First-principles data

* MgBeCd2Te4 (space group P3m1), on the lattice of MgBeZn2Te4: r2SCAN0 calculated VBM–CBM gap 3.3 eV
* CN₂OSe₂ (space group #19): rev-vdW-DF2 heat of formation 0.4 eV per atom
* Ti6TaAl5 (space group P2/m): DFT-PBEsol heat of formation -0.3 eV per atom
* Y2Sn3 (space group Cmcm): rMS-RPBEl (remark: doubtful: it includes the strain energy of another functional's geometry) heat of formation -0.6 eV per atom
* moganite (silica), +3% strain along [100], no Poisson relaxation: DFT-PBEsol average electron effective mass 0.51 m0 [experiment: SiO2 (amorphous): electron mass 0.5 m_e (film, tunnelling effective mass, thermally grown thin oxide, Fowler-Nordheim tunnelling)]
* PtTe (space group #194): AM05 average volume per atom 21 Å3/atom [experiment: volume 19.93 Å³/atom (diffraction)]
* CuRhI6 (space group C2/m): rev-vdW-DF2 average volume per atom 32 Å3/atom
* BaBiS₃ (space group #221): TM N(E) within ~0.2 eV of EF 0.444 states/eV per atom
* Pd₅Cu (space group #65), +0.75% isotropic strain within the (001) plane: PET-OMAD-S (machine-learned potential) average volume per atom 14 Å3/atom
* Mn₄CuGaC₂ (space group #187): DFT-r2SCAN N(E) within ~0.2 eV of EF 0.314 states/eV per atom, spin polarisation in the vicinity of the Fermi level -44.47 %, largest local magnetic moment (spin contribution) 2.905 μB
* La4Ag5Au (space group Amm2): DFT-r2SCAN average volume per atom 26 Å3/atom
* BaYbFe₄O₇ (space group #82): DFT-PBEsol heat of formation -1.8 eV per atom